## monoclinic IrNa$_4$O$_6$Ru (C2, No. 5), at 4 GPa
PBE0@PBE results
largest spin moment on one atom: 1.510 μB

## orthorhombic BiCoO$_2$S (Pmm2, No. 25), at 4.5 GPa
HSE06 results
largest spin moment on one atom: 1.768 μB

## orthorhombic MnNi$_2$O$_3$ (Immm, No. 71)
PBE+U results
largest spin moment on one atom: 4.560 μB

## monoclinic F$_7$Fe$_3$Li (C2/c, No. 15)
PBE+U results
largest spin moment on one atom: 3.790 μB

## monoclinic Cd$_4$MnO$_5$ (C2/m, No. 12)
PBE+U results
largest spin moment on one atom: 4.610 μB

## Cl$_6$CoCr, atomically thin sheet, +2% uniaxial strain along a shortest lattice vector
PBEsol results
largest spin moment on one atom: 2.632 μB
energy relative to the unstrained cell: 1.490 meV/atom
uniaxial stress, positive in tension: 0.752 N/m

## tetragonal BaMnSb$_2$ (I4/mmm, No. 139), -0.75% uniaxial strain along [110]
PBE results
largest spin moment on one atom: 3.762 μB
energy relative to the unstrained cell: 0.398 meV/atom
uniaxial stress, positive in tension: -0.513 GPa
measured: BaMnSb2 (I4/mmm): ordered moment 3.95 μB (for Mn, at 4 K, by neutron diffraction, on a single crystal)

## trigonal As$_7$Ca$_2$Co$_{12}$ (P$\bar{3}$, No. 147)
PBE results
largest spin moment on one atom: 0.370 μB

## monoclinic CoNb$_2$O$_7$Rb (P2/c, No. 13)
PBE+U results
largest spin moment on one atom: 0.000 μB

## trigonal Cs$_3$O$_8$V$_2$Y (P$\bar{3}$m1, No. 164)
r²SCAN results
largest spin moment on one atom: 0.000 μB

## orthorhombic C$_2$EuRu$_2$ (Fddd, No. 70)
PBE+U results
largest spin moment on one atom: 6.710 μB

## BaMnPBi (I4/mmm)
HSE06 results
largest spin moment on one atom: 4.100 μB

## LiMn5O8 (R3m)
r²SCAN results
largest spin moment on one atom: 4.420 μB

## orthorhombic AlFMnO$_5$Sr$_2$ (Pmmm, No. 47)
HSEsol results
remark: not the ground state
largest spin moment on one atom: 2.504 μB

## NaMnP2O7 (P-1)
r²SCAN results
largest spin moment on one atom: 3.800 μB

## Mn2Au5O6 (P-31m)
PBE+U results
largest spin moment on one atom: 4.110 μB